Simulation summary

r²SCAN gives Sc3RhC4 (space group Immm) a bulk modulus of 190 GPa.
r²SCAN gives Sr2CaTeO6 (space group P21/c) a bulk modulus of 121 GPa.
r²SCAN gives SrIn6Ga2 (space group P4/mmm) a bulk modulus of 43 GPa.
r2SCAN+rVV10 predicts that Ba5Sb3O (space group I4/mcm, No. 140) has a bulk modulus of 31 GPa.
r2SCAN+rVV10 gives C4H14Na2O9S4 (space group Pc) a bulk modulus of 21 GPa.
r²SCAN predicts that Zr3Co3Ga (space group Cmcm) has a bulk modulus of 158 GPa.
r²SCAN gives Lu2MnS4 (space group Fd-3m) a bulk modulus of 71 GPa.
When KCN (cubic, Fm-3m) is measured, the bulk modulus is 14.3 GPa (single crystal, 298 K, derived from single-crystal elastic constants). r²SCAN gives KCN (space group Pmmn) a bulk modulus of 18 GPa.
r²SCAN predicts that beta-Ti3Au (space group Pm-3n) has a bulk modulus of 147 GPa.
r²SCAN gives the V-Mo-Pt compound V4MoPt5 (space group P4/mmm, No. 123) a bulk modulus of 212 GPa.
r²SCAN gives Sr2InIrO6 (strontium indium iridium oxide) (space group P21/c, No. 14) a bulk modulus of 158 GPa.
r2SCAN+rVV10 gives CaF (calcium fluoride) (space group P4/nmm, No. 129) a bulk modulus of 42 GPa.
r²SCAN predicts that BaCo4As12 (space group Im-3) has a bulk modulus of 111 GPa.
r2SCAN+rVV10 gives YSc2Sb3 (yttrium scandium antimonide) (space group I4/mmm, No. 139) a bulk modulus of 69 GPa.
r²SCAN gives the Hf-Pd-Au compound Hf2Pd3Au (space group P4mm, No. 99) a bulk modulus of 175 GPa.
r²SCAN gives La2HfPt4Si3 (lanthanum hafnium platinum silicide) (space group P-4m2, No. 115) a bulk modulus of 145 GPa.
r²SCAN gives YRh2GaGe (space group I4mm) a bulk modulus of 139 GPa.
r²SCAN gives the Ti-Ir compound Ti5Ir3 (space group P4/mmm, No. 123) a bulk modulus of 201 GPa.
r2SCAN+rVV10 predicts that BaAg2SnSb2 (space group P-3m1) has a bulk modulus of 49 GPa.
r2SCAN+rVV10 predicts that Ta2PtS7 (tantalum platinum sulfide) (space group C2/m, No. 12) has a bulk modulus of 38 GPa.
r²SCAN gives C14 Laves phase Na2Ba (space group P63/mmc) a bulk modulus of 8 GPa.
When MgWO4 (P2/c) is measured, the bulk modulus is 144 GPa (single crystal, high-pressure single-crystal diffraction of Macavei and Schulz). r²SCAN gives MgWO4 (magnesium tungsten oxide) (space group P2/c, No. 13) a bulk modulus of 131 GPa.
r²SCAN predicts that SrLaC4 (strontium lanthanum carbide) (space group C2/m, No. 12) has a bulk modulus of 73 GPa.
r²SCAN predicts that Pb2NdAl3O8 (space group Pn-3m) has a bulk modulus of 107 GPa.